Calculated properties

PBEsol gives rhombohedral Cu2 Pt2 Zn1 in R-3m, no. 166 a volume per atom of 13.4 Å3/atom.
r2SCAN+rVV10 gives Zr5SSe9 in P3m1 (at 4.5 GPa) a volume per atom of 23.0 Å3/atom.
PET-OMat-S (machine-learned potential) predicts that Ag2NiCuAl6 in Amm2 has a volume per atom of 15.4 Å3/atom.
PBEsol gives Ga3B5N7P in P3m1 a volume per atom of 8.6 Å3/atom.
r2SCAN gives Zn3Sn3Se4Te2 in C2/m a volume per atom of 25.2 Å3/atom.
GFN1-xTB (tight binding) gives NbS2 in Pa-3 (remark: doubtful: this method may have relaxed the cell to another structure than the given one) a volume per atom of 17.1 Å3/atom.
BLYP+D3(BJ) predicts that tetragonal C2 Cs1 Cu1 in P4₂/mmc, no. 131 has a volume per atom of 27.7 Å3/atom.
r2SCAN+D3(BJ)-ATM gives 27H-SiC in P3m1 (+0.5% biaxial strain in the (0001) plane) a volume per atom of 10.4 Å3/atom. When unstrained SiC (R3m) is measured, the volume is 10.35 Å³/atom (diffraction).
r2SCAN gives trigonal Mg4 S3 Te3 Zn2 in P3m1, no. 156 (at 3 GPa) a volume per atom of 25.0 Å3/atom.
r2SCAN gives tetragonal Cu1 Ru1 W1 in I4mm, no. 107 (-1% biaxial strain in the (110) plane) a volume per atom of 13.6 Å3/atom.
BEEF-vdW gives tetragonal H1 Na1 S1 in P4/nmm, no. 129 (remark: doubtful: it relaxed to a cell whose proportions differ from the given one's by over 8%) a volume per atom of 22.3 Å3/atom.
r2SCAN predicts that cubic Hf1 Mn1 Mo2 in F-43m, no. 216 has a volume per atom of 15.5 Å3/atom.
MACE-MPA-0+D3(BJ) (machine-learned potential) gives tetragonal Cu2 S4 Sn1 Zn1 in I-42m, no. 121 a volume per atom of 19.6 Å3/atom. In the lab, Cu2 S4 Sn1 Zn1 (I-4) shows a volume of 20.02 Å³/atom (293 K, diffraction).
r2SCAN+D3(BJ)-ATM gives monoclinic C₂₀H₁₄N₂S₆ in P2₁/c, no. 14 (at 4.5 GPa) (remark: doubtful: the cell isn't fully relaxed) a volume per atom of 9.8 Å3/atom. Measurements on C20H14N2S6 (P21/c) at ambient pressure find a volume of 12.11 Å³/atom (271 K, diffraction).
PBEsol gives alpha-NaSbS₂ (started as P-1) a volume per atom of 22.9 Å3/atom. In the lab, NaSbS2 (P-1) shows a volume of 23.95 Å³/atom (diffraction).
LDA gives SnZrBr6 in C2/m a volume per atom of 30.5 Å3/atom.
r2SCAN predicts that tetragonal Hf1 In2 Pt12 Zr1 in I4/mmm, no. 139 (+1.5% biaxial strain in the (110) plane) has a volume per atom of 16.4 Å3/atom.
r2SCAN gives tetragonal Hf5 Pd2 in I4/mmm, no. 139 a volume per atom of 20.0 Å3/atom.
LDA predicts that trigonal Cl6 In2 Zr1 in P-31m, no. 162 (at 3 GPa) has a volume per atom of 25.0 Å3/atom.
TM gives SrCoMgGa2 in P4/mmm a volume per atom of 20.2 Å3/atom.
r2SCAN predicts that orthorhombic Cd1 Mg3 Na1 P3 in Pmm2, no. 25 has a volume per atom of 22.9 Å3/atom.
HSE06 predicts that rhombohedral Pb4 S1 Se2 Te1 in R3m, no. 160 has a volume per atom of 29.9 Å3/atom.
rev-vdW-DF2 gives hexagonal Ga1 Se1 Te1 Tl1 in P-6m2, no. 187 a volume per atom of 30.6 Å3/atom.
PET-MAD-S 1.6 (machine-learned potential) predicts that KTlAu2I4 in I222 has a volume per atom of 38.9 Å3/atom.
LDA predicts that tetragonal Cu4 In1 Mg3 in I4/mmm, no. 139 has a volume per atom of 14.9 Å3/atom.
EAM (force field) predicts that trigonal Al2 Ni3 Pd1 Ta2 in P3m1, no. 156 has a volume per atom of 15.2 Å3/atom.
PET-OMat-S (machine-learned potential) gives rhombohedral Cd1 In4 Mg1 Se8 in R3m, no. 160 a volume per atom of 27.4 Å3/atom.
vdW-DF2 gives monoclinic Fe1 Si1 in P2₁/c, no. 14 (-0.8% uniaxial strain along [100]) a volume per atom of 11.8 Å3/atom.
PBEsol gives rhombohedral LaCrO₃ (-3% biaxial strain in the (10-10) plane) a volume per atom of 11.0 Å3/atom. When unstrained LaCrO3 (R-3c) is measured, the volume is 11.79 Å³/atom (diffraction).
PBEsol predicts that rhombohedral Ge1 Mg2 O6 Zr1 in R3, no. 146 has a volume per atom of 10.5 Å3/atom.
r2SCAN+D3(BJ) gives triclinic C₁₁H₂₄Cl₆Tl₂Te₂ in P-1, no. 2 a volume per atom of 13.6 Å3/atom.
rVV10 predicts that trigonal S3 Se1 Ta1 W1 in P3m1, no. 156 has a volume per atom of 20.0 Å3/atom.